{"formula": "Al3AsSb2", "sg": "P3m1", "case": "at 1 GPa", "xc": "DFT (PBEsol)", "V/N [Å³/atom]": 26.7}
{"formula": "SrZnIn2Sn", "sg": "I4mm", "xc": "DFT-LDA", "V/N [Å³/atom]": 24.9}
{"formula": "Ca₃SiO", "sg": "Imma, #74", "case": "+2% (001) biaxial strain", "xc": "DFT (r2SCAN)", "V/N [Å³/atom]": 21.4, "measured": "unstrained Ca3SiO (Pnma): volume 20.98 Å³/atom (diffraction)"}
{"formula": "Fr₂CuAgO₄", "sg": "Amm2, #38", "xc": "AM05+U", "V/N [Å³/atom]": 24.2}
{"formula": "ordered Si₀.₅Sn₀.₅", "sg": "Imm2, #44", "case": "at 2 gigapascals", "xc": "DFT (PBEsol)", "V/N [Å³/atom]": 27.4}
{"formula": "W2Ru", "sg": "Cmmm", "xc": "DFT (PBEsol)", "V/N [Å³/atom]": 15.1}
{"formula": "MgCd₂S₃", "sg": "I4̄m2, #119", "case": "ε_[001] = +1%, uniaxial", "xc": "DFT (PBEsol)", "V/N [Å³/atom]": 24.0}
{"formula": "Zr₃S₂Te₄", "sg": "P3m1, #156", "xc": "vdW-DF3-opt2", "V/N [Å³/atom]": 27.4}
{"formula": "ordered ZnS₀.₄Se₀.₄Te₀.₂", "sg": "R3m, #160", "case": "+3% (101̄0) biaxial strain", "xc": "HSE12+SOC", "V/N [Å³/atom]": 23.7}
{"formula": "La2NiZn", "sg": "Amm2", "case": "at 6 GPa", "xc": "DFT (PBEsol)", "V/N [Å³/atom]": 21.2}
{"formula": "Pd7Cd", "sg": "Fm-3m", "case": "-2.4% uniaxial strain along [110]", "xc": "HISS", "V/N [Å³/atom]": 15.4}
{"formula": "Mg2Zn3Se3Te2", "sg": "R3m", "xc": "MACE-MPA-0+D3(BJ) (machine-learned potential)", "V/N [Å³/atom]": 26.6}
{"formula": "LiAg3I4", "sg": "I-42m", "xc": "DFT (r2SCAN)", "V/N [Å³/atom]": 34.9}
{"formula": "Ba2ScBiO6", "sg": "R-3", "xc": "SevenNet-0 (machine-learned potential)", "V/N [Å³/atom]": 15.3}
{"formula": "LaCo2B2", "sg": "I4/mmm", "case": "at 12 GPa", "xc": "r2SCAN+SOC", "V/N [Å³/atom]": 12.2}
{"formula": "CaMgSc4In6", "sg": "C2/m", "xc": "hybrid DFT (HSE06)", "V/N [Å³/atom]": 23.4}
{"formula": "Ir₃PtSn₈", "sg": "Pm3̄m, #221", "xc": "hybrid DFT (HSE06)", "V/N [Å³/atom]": 21.5}
{"formula": "LiLu2RuO6", "sg": "P21/c", "case": "-1.6% uniaxial strain along [010]", "xc": "DFT (r2SCAN)", "V/N [Å³/atom]": 10.9}
{"formula": "SC16 aluminum arsenide", "xc": "PET-OMAD-S+D3(BJ) (machine-learned potential)", "V/N [Å³/atom]": 20.3, "measured": "AlAs (F-43m): volume 22.67 Å³/atom (diffraction)"}
{"formula": "boron nitride (BN)", "sg": "F4̄3m, #216", "case": "-1% (111) biaxial strain", "xc": "DFT-LDA", "V/N [Å³/atom]": 5.6, "measured": "unstrained BN (F-43m): volume 5.91 Å³/atom (diffraction)"}
{"formula": "InGaS2", "sg": "I4/mcm", "xc": "DFT (r2SCAN)", "V/N [Å³/atom]": 23.5}
{"formula": "strontium zinc oxide (SrZnO₂)", "sg": "R3̄m, #166", "xc": "SevenNet-0 (machine-learned potential)", "V/N [Å³/atom]": 19.7, "measured": "SrZnO2 (Pnma): volume 13.90 Å³/atom (diffraction)"}
{"formula": "3R β-CuCNS", "sg": "R3m, #160", "case": "ε_[112̄0] = +2%, uniaxial", "xc": "r2SCAN+D4", "V/N [Å³/atom]": 16.8, "measured": "unstrained CuCNS (Pbca): volume 16.53 Å³/atom (diffraction)"}
{"formula": "CaNiCuSi₂", "sg": "I4̄m2, #119", "xc": "DFT-LDA", "V/N [Å³/atom]": 14.9}